Calculated properties

* BN (Fmm2), sheet, 3 layers: HSE03 ionisation energy 6.37 eV
* In₅PAs₄ (Cm), neutral In vacancy defect (site 4 of 5), 30 atoms per supercell: GGA-PBEsol (remark: doubtful: the moment doesn't fit the electron count, so bands are partly filled on this k-mesh) net spin magnetization integrated over the cell 0.823 Bohr magnetons, largest atomic spin magnetic moment 0.070 Bohr magnetons
* disodium selenate (Fddd), neutral Se vacancy defect, supercell size: 28 atoms, reference: pure elements: r²SCAN defect formation enthalpy ΔHf 10.59 eV
* Fe3CoF8 (Cmmm), neutral H interstitial, 24-atom cell: MS2 (remark: doubtful: the moment doesn't fit the electron count, so bands are partly filled on this k-mesh) net spin magnetization integrated over the cell 2.799 Bohr magnetons, largest atomic spin magnetic moment 3.651 Bohr magnetons
* WMoPt₂ (Pmm2): GGA-PBEsol average DOS within approximately ±0.4 eV of the Fermi level 0.650 states/eV per atom, Voigt–Reuss–Hill shear modulus 159.5 GPa, E_Hill 409.3 GPa, VRH Poisson's ratio 0.283
* WSTe (P-3m1), (0001) biaxial strain ε∥ = -2.25%, ordered-cell indexing: PBE+D3(BJ) computed max. energy gap near EF 0.292 eV, computed energy gap between occupied and unoccupied states 0.292 eV
* 2H-zinc monosulfide, (11-20) facet, 7.7-Å-thick slab: vdW-DF2 ionisation energy 6.55 eV [experimental value: ZnS (phase not stated): ionisation energy = 7.5 eV (photothreshold)]
* CaHfO2F2 (R3m), (11-20) surface, 3.7 Å film: HSE06@PBE computed band gap Eg 5.77 eV
* In₅P₂As₃ (R3m), (11-20) facet, 4.3-Å-thick slab: GGA-PBE ionisation energy 5.21 eV
* alpha-germanium(II) selenide, two-dimensional crystal, thickness of 2 layers: GGA-PBE electron affinity 3.50 eV [experimental value: GeSe (Pnma): electron affinity = 4.27 eV (ionisation energy less the band gap)]
* BeFeCoSi (F-43m), (110) facet, 3.8-Å-thick slab: SevenNet-0 (machine-learned potential) surface energy per unit area 2.04 J m-2
* hcp Ni (P63/mmc), (10-10) surface, 6.4 Å film: r²SCAN+rVV10 average DOS within approximately ±0.2 eV of the Fermi level 1.446 states/eV per atom, spin polarization near EF -82.43 %, largest atomic spin magnetic moment 0.831 Bohr magnetons
* Na₂MgSn (P6₃/mmc), (10-10) facet, 8.7-Å-thick slab: PET-OMAD-S (machine-learned potential) surface energy per unit area 0.70 J m-2
* Fe2O3 (R-3c), (0001) surface, 8.9 Å film: WC magnetization M 1.12 Bohr magnetons per atom
* Ag₂Al₅ (R-3m), substitutional Cd on the Al site (site 1 of 3), with 20% cadmium: GGA-PBEsol average DOS within approximately ±0.4 eV of the Fermi level 0.337 states/eV per atom
* Sr₂MgB₂O₆ (C2/m), substitutional Ge on the B site, with 25% germanium: r²SCAN net spin magnetization integrated over the cell 1 Bohr magnetons, largest atomic spin magnetic moment 0.292 Bohr magnetons
* InAl₂P₃ (P3m1), neutral Al vacancy defect (site 2 of 2), supercell size: 24 atoms, reference: pure elements: GGA-PBE defect formation enthalpy ΔHf 4.66 eV
* tetragonal spinel lithium zinc niobate (P4₃22), substitutional W on the Nb site, site fraction 1/4: GGA-PBEsol (remark: doubtful) net spin magnetization integrated over the cell 0.313 Bohr magnetons, largest atomic spin magnetic moment 0.167 Bohr magnetons
* K₂TaNbO₆ (I4mm): r²SCAN formation enthalpy -2.85 eV/atom
* InGa₃Se₄ (Cm), two-dimensional crystal, 1 ML: HSE06@PBE computed band gap Eg 2.60 eV
* diamond cubic Si (Fd-3m), (001) surface, 13.7 Å film, hydrogen-capped: GGA-PBE film thickness t between the outermost non-hydrogen atom centers 12.26 Å, shortest distance between non-H atoms 2.356 Å
* LaSbOSe₂ (P4/nmm): MACE-MPA-0 (machine-learned potential) cell volume per atom 24.3 Å^3/atom
* In₂SeS, neutral In-on-Se antisite in a sheet, 36 atoms per supercell: HSEsol (remark: doubtful: the k-mesh, or the interpolation on it, may be too coarse) computed max. energy gap near EF 0.539 eV, computed energy gap between occupied and unoccupied states 0.000 eV
* CuGaSSe (Cc), (010) facet, 11.7-Å-thick slab: r²SCAN ionisation energy 5.38 eV
* pyrochlore In₂Mn₂O₇, neutral O vacancy defect (2-fold site), 44 atoms per supercell: revTPSS (remark: doubtful: the moment doesn't fit the electron count, so bands are partly filled on this k-mesh) computed max. energy gap near EF 0.315 eV, computed energy gap between occupied and unoccupied states 0.000 eV
* tetragonal lanthanum carbide, (100) facet, 7.8-Å-thick slab: GGA-PBE work function Φ 2.67 eV
* Ni2B (I4/mcm): PET-OMat-S (machine-learned potential) cell volume per atom 8.7 Å^3/atom [experimental value: volume = 8.82 Å³/atom (diffraction)]
* baddeleyite-type hafnium(IV) oxide, (010) facet, 10.3-Å-thick slab: HSE ionisation energy 4.60 eV
* CsK₃Cl₄ (Im-3m): LDA formation enthalpy -2.09 eV/atom
* Na₂CoSnO₄ (C2/m): GGA-PBE lowest optical phonon frequency at Γ (imaginary shown as negative) 147.0 cm-1
* GeSiP₂ (Cm), two-dimensional crystal, thickness of 3 layers: PBE+D3(BJ) (remark: doubtful) energy of cleavage 0.61 J m-2
* tungsten(IV) sulfide (P6₃/mmc), two-dimensional crystal, 1 ML: LDA electron affinity 3.89 eV [experimental value: WS2 (R3m): electron affinity = 3.62 eV (film, 1 layer, inverse photoemission with UPS)]